Calculated properties

Compound & Space group & System & Method & Remark & Result & experiment \\
\hline
tetragonal Ag5Al & P4/mmm & under uniaxial strain of +1.5% in the [100] direction & v2-sregTM & - & calculated band gap 0.00 eV & - \\
triclinic Lu3CuO6 & P-1 & under uniaxial strain of +2% in the [100] direction & MACE-MPA-0 (machine-learned potential) & without LO-TO splitting & top optical phonon 610 cm⁻¹ & - \\
Al6GaP4As3 & R3m & - & r2SCAN+D3(BJ)-ATM & - & volume 21.3 Å³ per atom & - \\
orthorhombic BaSrZnAs2 & Cmc21 & - & GGA-PBEsol & - & mean electron mass 0.12 electron masses & - \\
Cs2BeO2 & I4/mmm & - & HSEsol & - & volume 23.4 Å³ per atom & - \\
La2OS2 & P4/nmm & - & r2SCAN+D3(BJ) & - & energy of formation -2.97 eV per atom & - \\
orthorhombic Mg2PbGeN4 & Pmn21 & - & GGA-PBEsol & - & lowest optical phonon at the zone centre (negative if imaginary) 74.80 cm⁻¹ & - \\
chalcopyrite CuAlSe2 & I-42d & - & PET-OMat-S (machine-learned potential) & - & volume 22.2 Å³ per atom & volume = 21.54 Å³/atom (diffraction) \\
trigonal CsRb2At3 & P-3m1 & - & MS0 & - & energy of formation -1.64 eV per atom & - \\
Y2CrN & R-3m & - & HSE06 & - & elastic constant C13 21.24 GPa; elastic constant C33 110.0 GPa; elastic constant C44 27.06 GPa; largest spin moment on one atom 4.384 μB; Poisson's ratio (Hill average) 0.240; longitudinal speed of sound in a polycrystal 5.002 km/s & - \\
tetragonal Ti2VNi & P4/mmm & - & GGA-PBEsol & - & lowest optical phonon at the zone centre (negative if imaginary) 168.9 cm⁻¹; resistivity from phonons at 300 K (in the basal plane) 28.23 μΩ cm; resistivity from phonons at 300 K (along c) 43.40 μΩ cm; electron-phonon coupling constant λ 0.733; electrons' mean free path at 300 K 2.496 nm & - \\
triclinic LiCuInAlTe3S & P1 & - & HSE06 & - & calculated band gap 2.14 eV & - \\
rhombohedral AgAl4 & R-3m & [11-20] axis strained by +2%, remaining dimensions unchanged & GGA-PBEsol & without LO-TO splitting & top optical phonon 325 cm⁻¹ & - \\
rhombohedral CaAgSeCl & R-3m & - & TM & - & calculated smallest direct gap 1.711 eV & - \\
trigonal La3As2P & P-3m1 & - & optB88-vdW & - & volume 29.2 Å³ per atom & - \\
monoclinic ordered GeS0.75Te0.25 & C2/m & - & GGA-PBEsol & - & volume 20.6 Å³ per atom & - \\
orthorhombic ScWN3 & Ama2 & in the unit cell of YWN3 & DD-RSH-CAM & - & calculated band gap 2.26 eV & - \\
RbHS & Cmcm & - & GGA-PBEsol & - & lowest optical phonon at the zone centre (negative if imaginary) 47.51 cm⁻¹; mean electronic relative permittivity 2.991; long-wavelength refractive index (mean over directions) 1.730 & - \\
orthorhombic Zr2VB4 & Immm & - & SOGGA & - & density of states within about 0.2 eV of the Fermi level 0.414 states/eV per atom & - \\
LN-type ZnSnO3 & - & under uniaxial strain of +1.5% in the [1-100] direction & GGA-PBEsol & doubtful & mean electronic relative permittivity 4.999; long-wavelength refractive index (mean over directions) 2.236 & - \\
tetragonal AuMg4 & I4/mmm & - & optB88-vdW & without LO-TO splitting & top optical phonon 261 cm⁻¹ & - \\
Sr2PtAu & P4/mmm & - & PET-OMat-S (machine-learned potential) & - & energy of formation -0.76 eV per atom & - \\
trigonal InGaTe & P3m1 & under uniaxial strain of +1% in the [0001] direction & HISS+SOC & - & density of states within about 0.2 eV of the Fermi level 0.247 states/eV per atom; mean Fermi velocity 8.335 10⁵ m/s; energy relative to the unstrained cell 0.185 meV/atom; uniaxial stress, positive in tension 0.173 GPa & - \\
tetragonal YBaCuFeO5 & P4mm & under uniaxial strain of -1% in the [001] direction & HSE06 & not the ground state & volume 12.8 Å³ per atom & - \\